Computed values

Within r²SCAN, Nb5Rh4Pd (space group P4/mmm) is found to have a V/N of 15.7 A^3/atom.
TlCaCdBr₅ (space group C2/c, #15) was studied in r²SCAN+rVV10, where its V/N equals 34.3 A^3/atom.
Rb₃CoRh₂Se₆ (space group C2/m, #12) was studied in r²SCAN, where its V/N equals 23.5 A^3/atom.
V₆CoAl (space group Pm3̄, #200) was studied in r²SCAN, where its V/N equals 12.9 A^3/atom.
Ag2MnBr6 (space group Pnnm) was studied in r²SCAN+U+rVV10, where its V/N equals 26.6 A^3/atom.
Within r²SCAN+rVV10, Cs₃CuTeS₉ (space group Cmce, #64) is found to have a V/N of 29.2 A^3/atom. As measured, it has a volume of 29.61 Å³/atom (diffraction).
Within r²SCAN+U, Eu₂VMoO₆ (space group P1̄, #2) is found to have a V/N of 12.2 A^3/atom.
Mg₆ZnIn₃ (space group P2₁/m, #11) was studied in r²SCAN, where its V/N equals 21.6 A^3/atom.
Rb₂HgCdF₆ (space group Fm3̄m, #225) was studied in r²SCAN, where its V/N equals 18.0 A^3/atom.
Nb5Ga2Sb (space group I4/mcm) was studied in r²SCAN, where its V/N equals 17.7 A^3/atom.
Within r²SCAN, Sc6GeSi2Se3 (space group C2/m) is found to have a V/N of 20.7 A^3/atom.
Within r²SCAN+rVV10, C₁₆H₁₄CuIN₂S₃ (space group P1̄, #2) is found to have a V/N of 11.7 A^3/atom.
Sr₂Ca₆Mn₇TiO₂₄ (space group P1, #1) was studied in r²SCAN+U, where its V/N equals 10.6 A^3/atom.
Within r²SCAN, Zr₂AlSn₃ (space group Amm2, #38) is found to have a V/N of 21.8 A^3/atom.
Within r²SCAN, Ta₂P (space group Pnnm, #58) is found to have a V/N of 15.8 A^3/atom.
Within r²SCAN, Sc₄Mg₃Au (space group P4/mmm, #123) is found to have a V/N of 22.1 A^3/atom.
Within r²SCAN, Mn₂Co₃IrAl₂ (space group P4̄m2, #115) is found to have a V/N of 12.0 A^3/atom.
Within r²SCAN+U, Rb₂CuFeCl₆ (space group Fm3̄m, #225) is found to have a V/N of 24.0 A^3/atom.
Within r²SCAN+rVV10, C₁₅H₁₂ClN₃O₅ (space group P2₁, #4) is found to have a V/N of 9.8 A^3/atom.
Cu₂ScTe₃ (space group C2/m, #12) was studied in r²SCAN+rVV10, where its V/N equals 24.6 A^3/atom.
Rb3Cd2MnF9 (space group P-3m1) was studied in r²SCAN+U, where its V/N equals 16.5 A^3/atom.
SrZnCo(PO₄)₂ (space group P1̄, #2) was studied in r²SCAN+U, where its V/N equals 11.9 A^3/atom.
HgC₃NH₄Br₂ (space group P1̄, #2) was studied in r²SCAN+rVV10, where its V/N equals 14.9 A^3/atom. As measured, it has a volume of 15.39 Å³/atom (100 K, diffraction).
C₁₁H₈ClN₃O (space group P1̄, #2) was studied in r²SCAN+rVV10, where its V/N equals 10.0 A^3/atom. Experimentally, it has a volume of 10.42 Å³/atom (120 K, diffraction).